DFT results

r2SCAN predicts that LiAg2TlSe2 [P-3m1] has a volume of 23 Å³/atom.
HSE06 gives RaO (radium oxide) [#194] a K0 of 66 GPa.
r2SCAN gives In4P2AsSb [P3m1] a crystallographic density Dx of 5.195 g/cm3, an average nearest-neighbor distance of 2.614 Å, an a-axis lattice constant of 4.315 Å, a lattice constant c of 14.23 Å and a mean distance d_avg of the 4 nearest atoms from the In site of 2.654 Å.
r2SCAN predicts that In8Al2P8BiSb [Pm] has a min. Bi–1NN distance of 2.661 Å and a longest Bi–neighbour distance in the first coordination sphere of 2.879 Å.
r2SCAN+D3(BJ) gives C16H4F6P2S2 [#2] a mh* (harmonic average over directions) of 2.483 m₀.
PBEsol predicts that Co3Mn2Si [#194] (remark: without LO-TO splitting) has a highest Γ-point phonon frequency of 488 cm⁻¹.
SevenNet-l3i5 (machine-learned potential) gives Pb4GeS2Se3 [#166] (-1.5% biaxial strain in the (11-20) plane) an E(ε) − E(0) of 3.436 meV/atom and a mean biaxial stress (tension positive) of -1.364 GPa.
vdW-DF-cx gives n-butane (C4H10) (at 3 GPa) a calculated Eg^dir of 7.614 eV.
PET-OMat-S (machine-learned potential) predicts that Sn6AgPd [#148] has a K0 of 52 GPa.
optB88-vdW predicts that Pd2Co3Ge3 [#156] has a net magnetization of 0.2 μB per atom.
PBE0 gives PbCaLi2Cl6 [#146] (-3% uniaxial strain along [0001]) a calculated Eg^dir of 5.815 eV.
PBEsol predicts that SnWTi2 [#63] has a volume of 17 Å³/atom.
r2SCAN predicts that MgNi2Te3 [P6322] (-1.6% biaxial strain in the (0001) plane) has an electronic DOS in a window of about ±0.4 eV centered on the Fermi energy of 0.582 states/eV per atom, an E(ε) − E(0) of 3.649 meV/atom and a mean biaxial stress (tension positive) of -1.649 GPa.
HSE06 predicts that PbPdTi [#216] has an enthalpy of formation of -0.4 eV per atom.
PBEsol predicts that Co2TaMg [#225] (on the lattice of MgZrCo2) has an electronic DOS in a window of about ±0.2 eV centered on the Fermi energy of 0.529 states/eV per atom, an average Fermi velocity of 3.354 10⁵ m/s, a spin polarization near the Fermi level of 62.52 %, a Hill-averaged shear modulus GH of 74.21 GPa, an E_VRH of 188.8 GPa and a second-order elastic constant C11 of 225.5 GPa.
SevenNet-l3i5 (machine-learned potential) gives Pt3RuY2Si4 [#115] (remark: without LO-TO splitting) a highest Γ-point phonon frequency of 397 cm⁻¹.
PBEsol+DMFT gives FeSeO [#14] (at 5 GPa) (remark: doubtful: the result may owe much to the strain of another method's geometry) a largest screened d-shell local moment in the paramagnetic phase of 0.090 μB.
HSE06 predicts that Ni15CoFe4 [#123] has an electronic DOS in a window of about ±0.4 eV centered on the Fermi energy of 0.254 states/eV per atom, a spin polarization near the Fermi level of -22.52 % and a highest spin magnetic moment among all atomic sites of 3.509 μB.
HSE06 gives SnFe3 [#194] (-0.5% uniaxial strain along [1-100]) an electronic DOS in a window of about ±0.2 eV centered on the Fermi energy of 0.284 states/eV per atom, a spin polarization near the Fermi level of -17.12 % and a highest spin magnetic moment among all atomic sites of 2.956 μB. Experimentally, unstrained SnFe3 (P63/mmc) has an ordered moment of 2.27 μB (single crystal, for Fe, 2 K, SQUID saturation magnetisation per Fe).
HSE06 predicts that orthorhombic MgSiN2 [Pna21] (+0.8% uniaxial strain along [001]) has an a-axis lattice constant of 5.260 Å, a lattice constant b of 6.427 Å, a lattice constant c of 5.018 Å, a crystallographic density Dx of 3.149 g/cm3, an average nearest-neighbor distance of 1.821 Å and a min. N–1NN distance of 1.732 Å. In the lab, MgSiN2 (Pna21) shows a = 5.282, b = 6.459, c = 4.986 Å (293 K, powder XRD, on the paper's own axes). In the lab, unstrained MgSiN2 (Pna21) shows a density of 3140 kg/m³ (ceramic, 300 K).
HSE06 predicts that N-diniobium pentoxide (remark: doubtful: the result may have an error that comes from the set-up or the analysis) has a longest O–neighbour distance in the first coordination sphere of 2.007 Å.
WC gives MoIr3Pt4 [I4/mmm] a calculated Eg of 0.0 eV.
HSE06 predicts that Al5As4Sb [Imm2] (+1.2% biaxial strain in the (001) plane) has a calculated Eg of 1.6 eV.
PBEsol gives ordered ZnS0.4Se0.4Te0.2 [#160] an electronic DOS in a window of about ±0.2 eV centered on the Fermi energy of 0.181 states/eV per atom.
HSE06 gives ordered Cd0.75Hg0.25Te [#25] a volume of 35 Å³/atom.
r2SCAN predicts that Ru6Nb2Ta3Cu [#99] has an electronic DOS in a window of about ±0.4 eV centered on the Fermi energy of 0.607 states/eV per atom.
SOGGA predicts that SrCr2NiF8 [Cmmm] (remark: doubtful: it includes the strain energy of another functional's geometry) has an enthalpy of formation of -2.4 eV per atom.
r2SCAN predicts that CdSrS2O8 [#148] (on the lattice of SrMgS2O8) has a second-order elastic constant C33 of 108.5 GPa, a second-order elastic constant C44 of 53.64 GPa, a polycrystalline Poisson's ratio ν (Hill average) of 0.316, an aggregate compressional wave velocity VP of 5.677 km s⁻¹, a shear sound speed (polycrystalline) of 2.943 km s⁻¹ and an elastic-constant Debye temperature TD of 432.2 K.
r2SCAN gives Al3As2Sb [#157] (on the lattice of Ga3As2Sb) a calculated Eg of 1.4 eV.
r2SCAN+D3(BJ) gives cyclodecasulfur (elemental sulfur) a calculated Eg^dir of 2.276 eV.
r2SCAN predicts that Sn2IrFeLa [#119] (remark: not the ground state) has an electronic DOS in a window of about ±0.2 eV centered on the Fermi energy of 0.663 states/eV per atom, a spin polarization near the Fermi level of 3.72 % and a highest spin magnetic moment among all atomic sites of 2.791 μB.
WC predicts that C40 chromium disilicide (+0.75% biaxial strain in the (0001) plane) has an E(ε) − E(0) of 1.635 meV/atom and a mean biaxial stress (tension positive) of 3.135 GPa.